According to r²SCAN, KAuBr$_{3}$ (Pm$\bar{3}$m, No. 221) has a bulk modulus K of 37 GPa.
At the an estimate of Ce³⁺'s light (r2SCAN+U ΔSCF and a learned potential's force constants, scaled to measurement) level, Sr2Sn(OH)8 (P21/c) shows an estimated Ce³⁺ 5d→4f emission energy of 3.41 eV.
At the r²SCAN level, W in dilute solid solution in Ti$_{4}$CN$_{3}$ (Pm$\bar{3}$m, No. 221) shows a solution enthalpy ΔH$_{sol}$ of tungsten of 1.01 eV, a solution energy of W at the solubility limit of 1.36 eV and a volume change per W solute atom of 0.8 Å^3.
At the r²SCAN level, Sc2SnC (P63/mmc) shows an average volume per atom of 18.2 Å³/atom.
According to r2SCAN, against HSE06's band edges, As on W's site in WMoO6 (Amm2) has a donor energy level below the bottom of the conduction band of 1.45 eV, an acceptor ionization energy of 1.28 eV and a depth of the defect's deepest level from the nearer band edge of 1.28 eV.
At the r²SCAN level, the (101) facet of HgAl$_{2}$S$_{4}$ (I$\bar{4}$, No. 82) shows a surface energy σ of 0.56 J m-2.
At the r2SCAN+rVV10 level, Sc$_{2}$BiTe (P6$_{3}$/mmc, No. 194) shows a bulk modulus K of 68 GPa.
According to r²SCAN, the (11$\bar{2}$3) facet of BiSc$_{3}$(BO$_{3}$)$_{4}$ (R32, No. 155) has a surface energy σ of 1.06 J m-2.
According to r2SCAN+rVV10, Y$_{2}$CuSb$_{4}$ (P$\bar{4}$m2, No. 115) has an elongation of the equilibrium crystal shape of 1, a flatness of the crystal's equilibrium form of 1.075, an area fraction of the dominant facet family in the Wulff shape of 25 %, a Wulff-averaged surface energy of 0.97 J m-2, an energy of formation for a particle 5 nanometres in size of -0.617 eV/atom and a Wulff crystal sphericity of 0.97.
At the r²SCAN level, AuSi (Pnma, No. 62) shows a density of 9.92 g/cc, an energy above the convex hull of competing phases of 132 meV/atom, a crystal binding energy relative to isolated atoms of 3.92 eV/atom and a Fermi-level density of states of 0.43 per eV per atom.
At the r²SCAN level, Pt5Zn2Si (Pbam) shows a density of 16.40 g/cc, an energy above the convex hull of competing phases of 15 meV/atom, a crystal binding energy relative to isolated atoms of 5.11 eV/atom and a Fermi-level density of states of 0.19 per eV per atom.
At the HSE level, AgIn$_{2}$AsTe$_{2}$ (I$\bar{4}$m2, No. 119) shows a theoretical band gap of 0.47 eV.
According to DD-RSH-CAM, as a correction to r2SCAN, the (101) facet of Tl$_{2}$SnO$_{3}$ (Pnma, No. 62) has an electron affinity (EA) from the DD-RSH-CAM hybrid functional of 2.73 eV and an IP (DD-RSH-CAM, most stable surface) of 4.81 eV.
At the r2SCAN+rVV10 level, Y$_{5}$Ge$_{3}$C (P6$_{3}$/mcm, No. 193) shows a net magnetic moment μ of 0.00 μB per atom.
At the DD-r2SCANH with spin-orbit coupling level, Mg$_{2}$HgZn$_{2}$Se$_{5}$ (C2, No. 5) shows a DD-r2SCANH minimum direct gap minus fundamental gap of 0.00 eV.
At the r²SCAN level, the (11$\bar{2}$3) facet of ilmenite-type silver antimonate shows a surface energy σ of 0.88 J m-2.
At the r²SCAN level, the (321) facet of Sc$_{4}$C$_{3}$ (I$\bar{4}$3d, No. 220) (remark: may be polar) shows a surface energy σ of 2.01 J m-2.
At the r2SCAN+rVV10 level, a neutral Ag vacancy in Ag2GeSeS2 (Cmc21) (Ag-rich) shows an E$_{form}$ of 0.71 eV.
At the the study of adsorption in HSE06 (starting from r2SCAN's structures) level, the (013) facet of TaAl$_{2}$ (Pnma, No. 62) shows a DFT-HSE06 adsorption energy of atomic hydrogen of -0.817 eV.
At the r²SCAN level, Rh$_{7}$Sn$_{3}$ (C2/m, No. 12) shows a net magnetic moment μ of 0.00 μB per atom.
At the r2SCAN+rVV10 level, Cs$_{2}$BeTe$_{2}$ (Ibam, No. 72) shows an average volume per atom of 39.1 Å³/atom.
At the HSE level, NdBiO2Cl2 (P4mm) (remark: 4f levels left out) shows a theoretical smallest valence-to-conduction band separation at the same k-point of 3.92 eV.
According to r²SCAN, Al$_{9}$Sb$_{8}$N (P1, No. 1) has a net magnetic moment μ of 0.00 μB per atom.
According to r²SCAN, MgAg$_{5}$Hg$_{2}$ (Pbam, No. 55) has a net magnetic moment μ of 0.00 μB per atom.
According to HSE06 with spin-orbit coupling where it matters, averaged at 300 K, over all directions, monoclinic HfO2 (P21/c) has a ⟨m$_{h}$*⟩ (HSE06) of 2.44 m₀.
At the a search for surface states (r2SCAN) level, Ruddlesden-Popper SrHo$_{2}$Al$_{2}$O$_{7}$ (remark: 4f levels left out) shows a theoretical extension of filled surface states into the gap from the valence band edge of 0.12 eV.
According to GGA-PBEsol, Hf$_{6}$GaSb$_{2}$ (P$\bar{6}$2m, No. 189) has a formation energy of -0.54 eV/atom.
According to HSE, ordered GeSe$_{0.75}$S$_{0.25}$ (Pmn2$_{1}$, No. 31) has a theoretical band gap of 1.07 eV. Experimentally, GeSe0.75S0.25 (alloy, Pnma) has a band gap of 1.27 eV (nanostructure, diffuse reflectance).
At the RPBE level, the (311) facet of ScNi$_{4}$Zn (F$\bar{4}$3m, No. 216) (nonmagnetic calculation) shows a surface energy σ of 1.68 J m-2.
According to r²SCAN, SrSi7As10 (P1) has an average volume per atom of 23.1 Å³/atom.
At the r²SCAN level, Co$_{23}$Rh$_{24}$AuAs$_{24}$ (Pm, No. 6) (remark: the magnetic order is undecided) shows a largest atomic magnetic moment of 1.05 μB, a magnetisation μ$_{0M}$ of 0.23 T, a magnitude of the spin polarisation P at the Fermi energy of 48 % and a lowest energy among non-FM spin configurations, referenced to FM of 3 meV per magnetic atom.
At the the study of a defect (r2SCAN+rVV10, against HSE06's band edges) level, a nickel interstitial in ordered InAs$_{0.5}$P$_{0.5}$ (P$\bar{4}$m2, No. 115) shows a ΔE$_{f}$ of the defect at midgap under optimal growth conditions for its formation of 1.79 eV and a ΔE$_{f}$ of the interstitial (E$_{F}$ at mid-gap, μ of the pure element) of 1.28 eV.